According to r²SCAN, BaVN2 (P4/nmm) has a largest atomic moment of 0.65 μB, a magnetisation of 0.00 T and a lead of parallel spins over the best other order of -16 meV per magnetic atom.
According to r²SCAN, Zr2Os3Ir (R-3m) has a net magnetic moment of 0.00 μB per atom.
At the the study of a defect (r²SCAN+rVV10, against HSE06's band edges) level, a H interstitial in As4TeSe5 (P2_1) shows a defect's formation energy in mid-gap, under the growth that favours it of 1.54 eV.
According to a learned potential, on a structure that the potential relaxed and DFT didn't, CsCu2P (I41/amd) has a volume by a learned potential, on a structure that it relaxed and DFT didn't of 29.97 Å³ per atom, a formation energy by a learned potential, on a structure that it relaxed and DFT didn't of -0.193 eV per atom and an energy above rivals by a learned potential, on a structure that it relaxed and DFT didn't of 97 meV per atom.
At the r²SCAN level, rock-salt CaS (Fm-3m) shows a Debye mean of the sound speeds of 4.50 km/s, a highest sound speed in any direction of 7.26 km/s, a lowest sound speed in any direction of 3.74 km/s, an acoustic impedance of a polycrystal of 17.6 MRayl and a least lattice thermal conductivity at 300 K by Cahill's model of 0.89 W/(m K).
At the NEVPT2 level, MgSO4 (R-3c) shows an energy of Ni²⁺'s ³T2 band of 0.88 eV, an energy of Ni²⁺'s ³T1(F) band of 1.51 eV and an energy of Ni²⁺'s ³T1(P) band of 3.17 eV.
At the VASP (PBEsol with hybrid band edges) level, diamond (C) with 10^18.8 cm⁻³ of boron incorporated during growth at 1700 °C (remark: in holes, at the solubility limit) shows a log10 of the doping limit per cm³ of 17.76.
At the GGA-PBEsol level, InAs strained by −1% and capped with GaInPSb, cation layer first shows a size of the barrier's strain of 0.658 %.
According to our DFT code (PBEsol), MgO: MgO with 2 B and 1 C added, and 1 Mg removed, in charge state −2, structure 1a406a has an energy from the start of -5.66 eV.
At the r²SCAN level, Ca2BiVO6 (Cmc2_1) shows a formation energy of -2.70 eV per atom.
In the lab, Ba2SiO4 (Pnma) shows a volume of 15.84 Å³/atom (diffraction). At the r²SCAN level, beta-K2SO4-type Ba2SiO4 shows a volume of 16.0 Å³ per atom.
At the GGA-PBE level, Th2Sn (10-12) (P6_3/mmc) shows a work function of 3.44 eV.
As measured, AlAs (F-43m) has an ionisation energy of 6 eV and an electron affinity of 3.5 eV (300 K). According to DD-RSH-CAM, with the vacuum from r²SCAN+rVV10, zinc-blende AlAs (110) (F-43m) has an ionisation energy by DD-RSH-CAM of 5.87 eV and an electron affinity by DD-RSH-CAM of 3.67 eV.
According to r²SCAN, Ti4MoSiSb2 (100) (I4/mcm) has a surface energy of 1.56 J/m².
At the GGA-PBEsol level, ZrWRu2P2 (P2_1/m) shows a formation energy of -0.83 eV per atom.
At the r²SCAN level, NpPd5Al2 (I4/mmm) shows a density of 10.58 g/cm³, an energy above competing phases of -35 meV/atom, a cohesive energy of 4.86 eV/atom and a states at Fermi level of 0.29 per eV per atom.